Computed values

Crystal; Symmetry; System; Functional; E_f [eV atom⁻¹]; expt.
Lu₃O₃(BO₃); P6₃/m, no. 176; -; PBE; -3.20; -
MgMnSi; P4/nmm; -; r2SCAN; -0.18; -
La₃MnN₅; I4/mcm, no. 140; -; r2SCAN; -1.25; -
CdIn₂Se₄ (cadmium indium selenide); I4̄2m, no. 121; -; r²SCAN+rVV10; -0.71; -
Mg₂Hg; Pnma, no. 62; -; PBE; -0.21; Mg2Hg (phase not stated): formation enthalpy -79.9 kJ/mol (298 K, Knudsen effusion mass spectrometry)
NbSiN₃; P3m1, no. 156; -; r²SCAN+rVV10; -1.02; -
Na₃Fe₄O₈; C2/m, no. 12; -; r2SCAN; -1.68; -
Mg2Ni20B7; Fm-3m; -; r2SCAN; -0.22; -
Sm(OH)F₂·H₂O; Amm2, no. 38; -; vdW-DF-cx; -2.29; -
Ca₂CuO₃ (dicalcium cuprate); Immm, no. 71; -; HSE06; -2.23; -
La₄N₂S₃; C2/m, no. 12; -; PBE; -1.93; -
CuCr2O4(SO4)2; P21/c; -; r2SCAN; -1.45; -
KNaCu₂O₄; Pmmn, no. 59; -; r²SCAN+rVV10; -1.16; -
Ba2FeTaO6; Cmmm; -; r²SCAN+U; -2.99; -
Na2Hg2O2ICl; Pmma; -; PBE; -0.94; -
Ti₃Ni₈In₅; Pm3̄m, no. 221; -; r2SCAN; -0.30; -
LiZnSbO₄; Imma, no. 74; -; r2SCAN; -1.75; -
HfOSe; P4/nmm, no. 129; -; r2SCAN; -2.56; -
CsCuScSe₃; Cmcm, no. 63; -; r²SCAN+rVV10; -1.32; -
MnTeO₃ (manganese tellurite); Pnma, no. 62; -; PBEsol; -1.15; -
Ta₁₀Mo₂Ni₇; Cmmm, no. 65; -; r2SCAN; -0.22; -
kermesite (antimony oxysulfide); -; -; r²SCAN+D4; -0.69; -
Li₂WO₄ (lithium tungstate); I4̄2d, no. 122; treated as non-magnetic; PBE; -2.27; Li2WO4 (R-3): formation enthalpy -1603 kJ/mol
Y2Cu2O5; P21212; -; r2SCAN; -2.46; Y2Cu2O5 (Pna21): formation enthalpy -2210 kJ/mol, or -2.545 eV/atom (powder, 298.15 K)